Computed values

Q: What does r2SCAN meta-GGA give for a freestanding sheet of CaH2O2 (lattice fixed to that of CdH2O2)?
A: The ionization potential is 5.2 eV.

Task: estimate the DFT (PBEsol) result for α-plumbous fluoride (-0.5% (010) biaxial strain).
Answer: static dielectric constant ε_0 38
In experiments on unstrained PbF2 (phase not stated), the static permittivity is 26.3 (298 K).

Q: What does GW (G0W0@PBE) give for rutile magnesium difluoride in P42/mnm (-1.2% (001) biaxial strain)?
A: The calculated minimum direct band gap is 11.49 eV.
In the lab, unstrained MgF2 (P42/mnm) shows an optical gap of 11.8 eV (single crystal).

Q: What does MACE-MPA-0 (machine-learned potential) give for Ru2CSi in P21 (remark: without LO-TO splitting)?
A: The top zone-centre optical mode is 515 1/cm.

Q: What does DFT (PBE) give for bcc elemental tantalum?
A: The mean atomic volume is 18 Å3/atom.
Measurements on it find a volume of 18.01 Å³/atom (diffraction).

Q: What does MACE-MPA-0 (machine-learned potential) give for Sc2GaAlO6 in R3 (remark: without LO-TO splitting)?
A: The top zone-centre optical mode is 655 1/cm.

Q: What does DFT (PBEsol) give for Y2PdInGe4 in P4/mmm?
A: The average DOS within approximately ±0.2 eV of the Fermi level is 0.468 states/eV per atom.

Q: What does PBE+rVV10L give for InAlAsSb in P3m1?
A: The mean atomic volume is 29 Å3/atom.